Simulation summary

| Crystal | Space group | Case | Method | Remark | Result | experiment |
|---|---|---|---|---|---|---|
| Sn2GeS3 | Pnma | - | r2SCAN+rVV10 | - | heat of formation -0.43 eV atom⁻¹ | - |
| Ni20Ga3B6 | Fm-3m | - | r2SCAN | - | V/N 9.7 Å3/atom | - |
| Ti8C3N4 | R-3m | - | PBEsol | - | ρ_calc 5.18 g/cc; energy relative to competing phases 25 meV atom⁻¹; DOS(EF) 0.27 per eV per atom | - |
| BaPd2Sn | Pnma | - | r2SCAN | - | heat of formation -0.73 eV atom⁻¹ | - |
| Sc2TiB5 | Cmcm | - | r2SCAN | - | heat of formation -0.88 eV atom⁻¹ | - |
| NaMg2GaTe4 | I-42m | - | the study of doping limits (r2SCAN+rVV10, against HSE06's band edges) | - | Fermi-level limit for hole doping, measured upward from the top of the valence band 0.84 eV; EC − EF at the n-type doping limit 0.94 eV; lower of the two doping limits, each measured into the gap from its band edge 0.84 eV | - |
| YSc3C3 | P2221 | - | r2SCAN+rVV10 | - | ρ_calc 4.26 g/cc; cohesive energy of the solid 6.30 eV atom⁻¹ | - |
| Cu8Al | P-31m | - | r2SCAN | - | heat of formation -0.04 eV atom⁻¹ | - |
| Ba2SnB6O12 | R-3 | - | HSE06 | - | calculated smallest valence-to-conduction band separation at the same k-point 4.63 eV; calculated Eg (with SOC) 4.45 eV | - |
| CsScO2 | I-42d | - | r2SCAN | - | magnetization M 0.00 Bohr magnetons per atom | - |
| Ag2ZnSiSe4 | I222 | - | r2SCAN+rVV10 | - | V/N 22.8 Å3/atom | - |
| Zr3Nb2Ga3B | P6_3/mcm | - | r2SCAN | - | ρ_calc 7.32 g/cc; energy relative to competing phases 54 meV atom⁻¹; cohesive energy of the solid 5.59 eV atom⁻¹; DOS(EF) 0.74 per eV per atom | - |
| MnCo2Si3 | Cmmm | - | r2SCAN | - | max. atomic moment 0.74 μB; μ0M 0.22 T; magnitude of the spin polarisation P at the Fermi energy 66 %; FM stabilisation energy against the most favourable competing order 7 meV per magnetic atom | - |
| BaNb2O6 | P-3c1 | - | HSE06 | - | heat of formation -2.97 eV atom⁻¹ | - |
| NaCuZnIn2Te5 | P2_12_12_1 | - | r2SCAN | with most of the surface rearranged | Wulff-averaged surface energy 0.30 J/m2; percentage of total facet area from the dominant form in the equilibrium morphology 19 %; Wulff shape flatness 1.02; elongation of the Wulff shape 1.11; sphericity of the Wulff shape 0.93; 5 nm particle formation energy -0.457 eV atom⁻¹ | - |
| Mg2CdS3 | C2/m | - | r2SCAN | - | heat of formation -1.34 eV atom⁻¹ | - |
| NaLiNi3Ga5 | P4/nmm | - | r2SCAN+rVV10 | - | ρ_calc 6.71 g/cc; energy relative to competing phases 90 meV atom⁻¹; cohesive energy of the solid 3.55 eV atom⁻¹; DOS(EF) 0.35 per eV per atom | - |
| Mg2CdZnSe4 | I-42m | - | HSE06 | - | calculated smallest valence-to-conduction band separation at the same k-point 2.72 eV | - |
| Ba24SbN7F24 | Cm | - | r2SCANh | - | calculated Eg (with SOC) 2.01 eV; ρ_calc 4.97 g/cc; energy relative to competing phases 95 meV atom⁻¹ | - |
| Y3NiSn2 | Pnma | - | r2SCAN | - | calculated E_gap 0.00 eV | - |
| MgCd2ZnS4 | Pc | - | r2SCAN | - | V/N 23.1 Å3/atom | - |
| V6WRu | P4/mmm | - | r2SCAN | - | K0 222 GPa | - |
| Ba7Ca16HgBr48 | P-31m | - | r2SCAN0 | - | ρ_calc 3.61 g/cc; energy relative to competing phases 34 meV atom⁻¹ | - |
| Hf4Tl2GaN2 | P-6m2 | (0001) face | r2SCAN | - | specific surface energy 0.72 J/m2 | - |
| CuAlS2 | Pna2_1 | (100) face | r2SCAN+rVV10 | - | specific surface energy 0.79 J/m2 | - |
| Cs2Ag2SiTe4 | Ibam | - | r2SCAN+rVV10 | - | magnetization M 0.00 Bohr magnetons per atom | - |
| SrMg2As2 | P-3m1 | - | r2SCAN | - | magnetization M 0.00 Bohr magnetons per atom | - |
| BiScO3 | R-3 | - | DD-r2SCANH with spin-orbit coupling | - | calculated E_gap 4.81 eV | - |
| Ba2AgRuO6 | Pmc2_1 | - | r2SCAN | - | max. atomic moment 1.24 μB; μ0M 0.00 T; magnitude of the spin polarisation P at the Fermi energy 0.00 %; FM stabilisation energy against the most favourable competing order -30.9 meV per magnetic atom | - |
| 2H-VTe2 | P63/mmc | - | HSE06 | - | calculated smallest valence-to-conduction band separation at the same k-point 1.09 eV | - |
| RhGe | P2_1/c | - | HSE06 | - | calculated E_gap 0.00 eV | RhGe (P213): band gap = 0 eV (a metal, no gap) |
| LiBa24Sb6I29 | C2/m | - | HSEsol | - | calculated Eg (with SOC) 0.88 eV; ρ_calc 4.30 g/cc; energy relative to competing phases 46 meV atom⁻¹ | - |